Simulation summary

monoclinic Be$_{8}$PoTe$_{9}$Zn$_{2}$ [Cm]; r²SCAN+rVV10; atomic volume 23.7 Å3/atom
tetragonal Cu$_{4}$KLaO$_{8}$ [I$\bar{4}$m2]; HSE06 hybrid DFT; atomic volume 14.7 Å3/atom
orthorhombic BaHgSe$_{2}$ [Cmc2$_{1}$]; r2SCAN meta-GGA; atomic volume 32.7 Å3/atom [lab value: BaHgSe2 (Pmc21): volume 30.76 Å³/atom (153 K, diffraction)]
triclinic Ba$_{3}$Cu$_{4}$F$_{3}$LaOSe$_{4}$ [P$\bar{1}$]; r2SCAN meta-GGA; atomic volume 19.9 Å3/atom
rhombohedral Br$_{6}$CsMgRb$_{3}$ [R$\bar{3}$c]; r²SCAN+rVV10; atomic volume 36.0 Å3/atom
double perovskite Sr2CoMoO6 [No. 87]; r2SCAN meta-GGA; atomic volume 12.2 Å3/atom
BaTbCuSeS2 [Pnma]; HSE06 hybrid DFT; atomic volume 24.1 Å3/atom
rhombohedral B$_{2}$O$_{4}$Ra [R$\bar{3}$]; r²SCAN+rVV10; atomic volume 14.9 Å3/atom
K8Sn4(AsO3)(AsO4)7 [P3], no spin; r2SCAN meta-GGA; atomic volume 16.7 Å3/atom
triclinic Au$_{4}$Ge$_{3}$P$_{5}$ [P1]; r2SCAN meta-GGA; atomic volume 19.7 Å3/atom
rhombohedral Ag$_{2}$Lu$_{4}$Na$_{3}$O$_{10}$Y [R$\bar{3}$m]; r²SCANh; atomic volume 14.2 Å3/atom
Th3SiC [Cmcm]; r2SCAN meta-GGA; atomic volume 24.2 Å3/atom
beta-yttrium fluoride; r2SCAN meta-GGA; atomic volume 12.0 Å3/atom [lab value: volume 11.96 Å³/atom (diffraction)]
La3SnC [Pm-3m]; r2SCAN meta-GGA; atomic volume 28.5 Å3/atom
monoclinic AsRuSe [P2$_{1}$/c]; r2SCAN meta-GGA; atomic volume 17.7 Å3/atom
orthorhombic AuCaCoPt$_{4}$Sn [Pmmn]; r2SCAN meta-GGA; atomic volume 16.8 Å3/atom
trigonal P$_{16}$SiSr$_{8}$Zn$_{15}$ [P3m1]; LAK; atomic volume 21.2 Å3/atom
monoclinic Cu$_{2}$O$_{11}$Ta$_{4}$ [C2/c]; r²SCAN+U; atomic volume 12.3 Å3/atom
orthorhombic perovskite calcium titanate; r2SCAN meta-GGA; atomic volume 11.1 Å3/atom [lab value: volume 11.17 Å³/atom (298 K, diffraction)]
orthorhombic AcClS [Pnma]; r²SCAN+rVV10; atomic volume 26.9 Å3/atom
orthorhombic Hg$_{2}$Ru$_{6}$Ta$_{11}$ [Cmmm]; r2SCAN meta-GGA; atomic volume 17.1 Å3/atom
monoclinic As$_{3}$Ba$_{2}$Pa [C2/m]; r²SCAN+rVV10; atomic volume 31.7 Å3/atom
orthorhombic Cd$_{7}$Pt$_{3}$ [Imm2]; r2SCAN meta-GGA; atomic volume 22.1 Å3/atom
orthorhombic Al$_{4}$RhRu$_{3}$Sc$_{2}$ [Amm2]; r2SCAN meta-GGA; atomic volume 14.9 Å3/atom
cubic BaHg [Pm$\bar{3}$m]; r2SCAN meta-GGA; atomic volume 36.1 Å3/atom
monoclinic As$_{5}$LiO$_{12}$ [Pm]; r²SCAN+rVV10; atomic volume 10.6 Å3/atom
orthorhombic Bi$_{2}$O$_{12}$SbSc$_{3}$ [Cmmm]; r²SCAN+rVV10; atomic volume 12.4 Å3/atom
monoclinic B$_{2}$Ca$_{2}$S$_{5}$ [C2/c]; HSE06 hybrid DFT; atomic volume 18.9 Å3/atom
orthorhombic Au$_{2}$Ba$_{2}$Ge [Immm]; r2SCAN meta-GGA; atomic volume 28.4 Å3/atom
tetragonal sodium bismuth sulfide [P4$_{1}$2$_{1}$2]; r²SCANh; atomic volume 24.1 Å3/atom
tetragonal Ag$_{2}$BaSiTe$_{4}$ [I$\bar{4}$2m]; HSEsol; atomic volume 31.1 Å3/atom
orthorhombic cesium telluride [Pnma]; r²SCAN+rVV10; atomic volume 48.6 Å3/atom